Compound & Symmetry & Theory & Result & experiment \\
\hline
cerium tetraboride & #127 & PET-OMat (a learned potential that was trained on PBE), at its own relaxed structure and not DFT's & cell volume per atom 10.5 A^3/atom & volume = 10.62 Å³/atom (diffraction) \\
perovskite KNiF3 & Pm-3m & r2SCANh & cell volume per atom 12.7 A^3/atom & - \\
L21 Ni$_2$TiSn & - & PBE0 & lattice parameter a 6.053 Å & a = 6.095 Å (full-Heusler cubic, powder) \\
half-Heusler HfCoSb & - & rVV10 & shear modulus of a randomly oriented polycrystal 78.3 GPa; effective isotropic Young modulus Y 197 GPa; Poisson's ratio of a randomly oriented polycrystal 0.259; second-order elastic constant C$_{11}$ 260 GPa; second-order elastic constant C$_{12}$ 74.7 GPa; second-order elastic constant C$_{13}$ 74.7 GPa & Young's modulus = 192 GPa (half-Heusler, polycrystal, PEM) \\